Calculations on an isolated sheet of Rh3IrAs4I4 with DFT-PBE yield a vacuum work function of 4.58 eV.
Calculations on the (100) face of SnNiRuSi (#31) (thickness t = 5.5 Å) with DFT-PBE yield a vacuum work function of 4.41 eV.
With DFT-PBE, we obtain for Cl substituting for S in Hf2S (P63/mmc) (1 in 8) a substitutional energy of 1.77 eV.
With DFT (LDA), we obtain for ZrSeTe (P3m1) a density of states within about 0.4 eV of the Fermi energy of 0.266 states/eV per atom.
Calculations on the (100) surface of Ca4P2O (I4/mmm) (6.7 Å film) with DFT-HSE06 (remark: doubtful: the step to a band edge, which was taken from another method's bands, may not hold here) yield a calculated energy band gap of 0.19 eV.
Calculations on the (0001) face of hexagonal close-packed Pd (thickness t = 11.4 Å) with DFT-PBEsol yield a density of states within about 0.2 eV of the Fermi energy of 2.315 states/eV per atom.
With MACE-MPA-0 (machine-learned potential), we obtain for PtNiGeSi (P21/m) (remark: without LO-TO splitting) a highest optical phonon frequency at Γ of 327 cm^-1.
Calculations on AlSb (#216) with SevenNet-0 (machine-learned potential) yield a cell volume per atom of 30.2 Å^3/atom. In experiments on it, the volume is 28.86 Å³/atom (diffraction).